At the GGA-PBE level, Ba2ZrPbO6 in P4/mmm (-1% biaxial strain in the (110) plane) (remark: doubtful) shows a hole effective mass (harmonic mean over directions) of 1.190 m0.

According to GGA-PBE, tetragonal HfRuPtSi2 in I-4m2, no. 119 has a formation enthalpy of -0.78 eV per atom.

At the rev-vdW-DF2 level, 3R-MoSe2 in R3m (+0.5% biaxial strain in the (0001) plane) shows a lattice strain Δd/d0 of the (0001) planes of -0.341 %.

According to r²SCAN, hexagonal Ta4NbVN6 in P-6, no. 174 (at p = 2.5 GPa) has a density of electronic states g(E) within roughly 0.4 eV on either side of the Fermi level of 0.163 states/eV per atom.

According to r²SCAN, trigonal InAlN2 in P3m1, no. 156 has a calculated Eg (direct) of 0.604 eV. Measurements on Al0.5In0.5N (alloy, wurtzite, P63mc) find an optical gap of 2.56 eV (film, sputtered on sapphire, degenerate n-type 10^20-10^21 cm-3, Burstein-Moss shifted).

According to GGA-PBEsol, InGaO3 in R32 (+0.5% biaxial strain in the (0001) plane) has a lattice strain Δd/d0 of the (0001) planes of -0.463 %.

According to rigid-ion Morse (force field), Ruddlesden-Popper Sr2SnO4 in I4/mmm (+0.8% biaxial strain in the (110) plane) has a strain energy per atom of 1.263 meV atom⁻¹ and a mean in-plane stress σ∥ (positive = tensile) of 1.660 GPa.

According to GGA-PBE, SiGa in Fm-3m has a formation enthalpy of 0.32 eV per atom.

At the GGA-PBEsol level, TaNbSi2C4 in P3m1 (P3m1 order with 40% unlike pairs) shows a lattice parameter a of 3.204 angstrom, a lattice parameter c of 10.96 angstrom, a D_calc of 6.441 g/cm3 and a mean nearest-neighbor separation of 1.956 angstrom.

According to PBE0@PBE, InAlPAs in P3m1 (+1% biaxial strain in the (0001) plane, other dimensions held) has a calculated Eg (direct) of 2.502 eV.

At the GFN1-xTB (tight binding) level, monoclinic Co2Ni2GeSi3 in Pm, no. 6 (under biaxial strain of -1.5% in the (100) plane) shows a strain energy per atom of 2.181 meV atom⁻¹ and a mean in-plane stress σ∥ (positive = tensile) of -1.837 GPa.

At the r2SCAN+rVV10 level, W2Mo2Se3Te5 in Pm (+0.5% uniaxial strain along [010]) shows a cell volume per atom of 24.4 A^3/atom.

According to GFN1-xTB (tight binding), monoclinic Ti5Nb2N7 in C2/m, no. 12 (ordering with C2/m symmetry, 38% of pairs unlike) has a cell volume per atom of 8.6 A^3/atom.

According to GGA-PBE, tetragonal PbSnS2 in P4/mmm, no. 123 (remark: doubtful) has a Hill-averaged shear modulus GH of 30.65 GPa, a Hill-averaged Young's modulus of 77.23 GPa, an elastic stiffness coefficient c11 of 92.16 GPa, an elastic stiffness coefficient c12 of 51.95 GPa, an elastic stiffness coefficient c13 of 16.31 GPa and an elastic stiffness coefficient c33 of 129.5 GPa.

According to WC, orthorhombic Au2Bi2SnSb in Pmm2, no. 25 has a density of electronic states g(E) within roughly 0.4 eV on either side of the Fermi level of 0.349 states/eV per atom.

According to WC, orthorhombic strontium hafnate in Imma, no. 74 (under biaxial strain of -1.5% in the (001) plane) has an effective mass of electrons of 0.56 m0.

At the GGA-PBEsol level, trigonal IrCu2 in P-3m1, no. 164 shows a formation enthalpy of 0.07 eV per atom.

According to PBE+D3, zinc blende boron phosphide in F-43m, no. 216 (-1% strain applied along the [110] axis) (remark: doubtful) has a strain energy per atom of 1.418 meV atom⁻¹ and a stress along the uniaxial loading direction (positive for tension) of -3.958 GPa.

At the RPBE level, cubic perovskite BaFeO3 shows a density of electronic states g(E) within roughly 0.2 eV on either side of the Fermi level of 0.232 states/eV per atom, a spin polarization ratio near the Fermi energy of -0.97 % and a maximum site-projected spin moment of 3.097 μB.

According to r2SCAN+D3(BJ)-ATM, hexagonal NbWS4 in P-6m2, no. 187 (under biaxial strain of +4.5% in the (0001) plane) (remark: without LO-TO splitting) has an ω_max(Γ) of 413 cm⁻¹.

At the HSE06@PBE level, orthorhombic Sn3GeO8 in Cmmm, no. 65 (+2% strain applied along the [010] axis) shows a calculated Eg (direct) of 2.578 eV.

At the GGA-PBE level, cubic NbIr3 in Pm-3m, no. 221 shows a cell volume per atom of 15.1 A^3/atom. Experimentally, it has a volume of 14.72 Å³/atom (diffraction).

According to GGA-PBEsol, a sheet of W2SSe3 (-0.5% biaxial strain in its plane) has a strain energy per atom of 0.840 meV atom⁻¹ and a mean in-plane stress (σxx + σyy)/2 (negative in compression) of -0.812 N/m.

At the GGA-PBE level, tetragonal Sc2Ni2Sn in P4/mbm, no. 127 shows a cell volume per atom of 17.2 A^3/atom. Experimentally, it has a volume of 17.00 Å³/atom (diffraction).